According to r2SCAN+SOC, Cu2ZnGeTeS3 in Cm (remark: doubtful: it includes the strain energy of another functional's geometry) has a formation energy per atom of -0.45 eV/atom.

According to hybrid DFT (HSE06), InGa2BN4 in R3m has a formation energy per atom of -0.16 eV/atom.

At the rMS-RPBEl level, Ti2NbSn in Fm-3m shows a formation energy per atom of -0.31 eV/atom.

According to DFT-PBEsol, As1 Co5 in Cmmm has a formation energy per atom of -0.03 eV/atom.

According to r2SCAN+D3(BJ)+SOC, InAl2GaP2Sb2 in Pm has a formation energy per atom of -0.34 eV/atom.

According to r2SCAN-L, Ga1 Mn1 Ni2 in P4/mmm (remark: doubtful: it includes the strain energy of another functional's geometry) has a formation energy per atom of -0.32 eV/atom. In the lab, Ga1 Mn1 Ni2 (Fm-3m) shows a formation enthalpy of -119 kJ/mol (give or take 0.04, by high-temperature direct reaction calorimetry).

At the hybrid DFT (HSE06) level, Al3 As4 Ga1 In2 P2 in Cm shows a formation energy per atom of -0.49 eV/atom.

According to PET-OMat-S (machine-learned potential), Al1 Si1 Y1 in P-6m2 has a formation energy per atom of -0.60 eV/atom.

According to DFT-PBEsol, Al3 As5 In2 in I-4m2 has a formation energy per atom of -0.33 eV/atom.

According to r2SCAN+rVV10+SOC, Au3 In1 in Pmm2 has a formation energy per atom of -0.11 eV/atom.

According to SCAN, C1 Hf2 N4 in P-3m1 (remark: doubtful: it includes the strain energy of another functional's geometry) has a formation energy per atom of -1.29 eV/atom.

According to hybrid DFT (HSE06), As2 K1 Rb1 Zn2 in P-3m1 has a formation energy per atom of -0.54 eV/atom.